Computed values

* In3AlSb3As [R3m]: GGA-PBE G_Hill 21.49 GPa, Hill Young's modulus EH 55.05 GPa, elastic tensor component C11 74.55 GPa, elastic tensor component C12 27.83 GPa, elastic tensor component C13 23.20 GPa, elastic tensor component C33 79.40 GPa
* BST50 (BaSrTi2O6) [P4/mmm], ε_biax = -3% in the (110) plane, all other strains zero: rigid-ion Morse (force field) strain energy 30.83 meV/atom, mean in-plane stress σ∥ (positive = tensile) -14.24 GPa
* ruthenium cobalt nickel silicide (RuCoNiSi6) [P3m1]: GGA-PBEsol DOS within ~0.2 eV of EF 0.351 states/eV per atom
* RuPdNiSi6 [P3m1]: PW91 atomic volume 15.1 A^3/atom
* zinc-blende indium nitride: PBE+D3(BJ)+SOC (remark: without LO-TO splitting) maximum zone-center phonon frequency (no LO-TO splitting) 438 cm⁻¹ [expt.: InN (F-43m): highest zone-centre phonon 457 cm⁻¹ (film, Raman scattering)]
* lanthanum gadolinium copper oxide (LaGdCu2O4) [C2/m]: SevenNet-0 (machine-learned potential) lowest zone-center optical phonon frequency (negative if imaginary) 70.01 cm⁻¹
* lithium arsenide (Li3As) [Fm-3m]: GW (G0W0 from PBEsol) calculated band-gap energy 1.86 eV
* strontium yttrium platinum carbide (SrYPt4C4) [F222]: GGA-PBEsol mean distance to the closest neighbouring atom 2.227 Å, a 5.085 Å, lattice parameter b 9.726 Å, unit cell dimension c 11.32 Å, mean Pt-site bond distance (CN = 4) 2.119 Å
* Fe3SO6 [R3]: r²SCAN formation energy per atom -1.24 eV/atom
* Pb2SSe [R-3m], at 0.5 GPa: GGA-PBEsol relative volume change -0.839 %
* zinc-blende SiGe [F-43m]: r²SCAN atomic volume 21.4 A^3/atom
* silicon-XII, -1% biaxial strain parallel to (0001): GGA-PBE a 9.346 Å, unit cell dimension c 5.695 Å, ρ 2.598 g/cc, mean distance to the closest neighbouring atom 2.361 Å, shortest Si–X distance (X in the first shell) 2.361 Å, longest Si–neighbour distance in the first coordination sphere 2.420 Å [expt.: unstrained Si (phase not stated): density 2.33 g/cm³ (p+ diffused layer)]